In₃GaS₄ (P3m1), Hg_In center (site 1 of 3), 1 in 12 / PBE+D3(BJ) / cell length a 3.820 Å / cell parameter along the c axis 15.79 Å / average bond length at the dopant site (4 nearest neighbors) 2.622 Å / atomic volume change ΔΩ/Ω0 -1.121 %
MgZnSe₂, (112̄0)-oriented slab, about 8 Å thick ({110} on the underlying cubic axes) / PBEsol / cell length a 7.070 Å / lattice parameter b 7.112 Å / average nearest-neighbor distance 2.432 Å / geometric thickness (center to center of the outermost atoms) 6.712 Å
LiTi₂O₄ (I4₁/amd) / r2SCAN / cell length a 5.928 Å / cell parameter along the c axis 8.383 Å
NiCuAl (F-43m) / PBE / cell length a 5.579 Å / calculated density 5.708 g/cm³ / average nearest-neighbor distance 2.416 Å / shortest nearest-neighbor distance 2.416 Å
Ta₂TiC₃ (P3̄m1) / PBE / cell length a 3.141 Å / cell parameter along the c axis 7.662 Å / calculated density 11.31 g/cm³ / average nearest-neighbor distance 2.212 Å / shortest nearest-neighbor distance 2.202 Å
FeCo2, (0001) film, about 12 Å thick ({111} on the underlying cubic axes) / PBE / cell length a 2.515 Å / average nearest-neighbor distance 2.480 Å / geometric thickness (center to center of the outermost atoms) 10.15 Å
Si2CGe (Pmc21) / PBE / cell length a 3.455 Å / lattice parameter b 6.147 Å / cell parameter along the c axis 5.753 Å
YIn₂GaN₄ (Cm) / r2SCAN / cell length a 12.77 Å / lattice parameter b 3.539 Å / cell parameter along the c axis 6.080 Å
SrMgSeTe (R3m) / PBE / cell length a 4.333 Å / cell parameter along the c axis 21.28 Å / calculated density 4.585 g/cm³ / average nearest-neighbor distance 2.975 Å / shortest nearest-neighbor distance 2.915 Å
MoSi2-type Hf2Cu (I4/mmm), Zr substituting for Hf, under -0.8% of biaxial strain in the (001) plane, 25% Zr / PBEsol / cell length a 3.109 Å / cell parameter along the c axis 11.19 Å / average bond length at the dopant site (12 nearest neighbors) 2.997 Å / atomic volume change ΔΩ/Ω0 0.532 %
Sc₄AlN₅ (R3̄m), C_N center (site 3 of 3), 1 in 20 / PBEsol / cell length a 3.111 Å / cell parameter along the c axis 38.06 Å / average bond length at the dopant site (6 nearest neighbors) 2.240 Å / atomic volume change ΔΩ/Ω0 0.564 %
4H-silicon carbide (P6₃mc) / LDA / cell length a 3.063 Å / cell parameter along the c axis 10.03 Å / calculated density 3.269 g/cm³ / average nearest-neighbor distance 1.875 Å / smallest separation between two non-hydrogen atoms 1.874 Å [experiment: a = 3.081, c = 10.085 Å (4H), density 3.2 g/cm³ (4-layer polytype, ceramic, sintered, mixed 4H/6H, powder with 1.69 wt% O)]
wurtzite indium phosphide / PBE / cell length a 4.198 Å / cell parameter along the c axis 6.888 Å [experiment: InP (P63mc): a = 4.142, c = 6.801 Å (nanostructure, X-ray diffraction)]
InBAsP (Pmn2₁) / PBEsol / cell length a 3.691 Å / lattice parameter b 7.598 Å / cell parameter along the c axis 5.325 Å / calculated density 5.149 g/cm³ / average nearest-neighbor distance 2.125 Å / shortest nearest-neighbor distance 1.952 Å
MnSe (manganese selenide) (R3̄m), Sb_Se center, 1 in 14 / PBEsol / cell length a 3.766 Å / cell parameter along the c axis 9.151 Å / average bond length at the dopant site (6 nearest neighbors) 2.731 Å / atomic volume change ΔΩ/Ω0 0.440 %
PtSeTe (P3m1), Cl substituting for Se, 1 in 9 / PBE+D3(BJ) / cell length a 3.919 Å / cell parameter along the c axis 4.950 Å / average bond length at the dopant site (3 nearest neighbors) 2.702 Å / atomic volume change ΔΩ/Ω0 0.598 %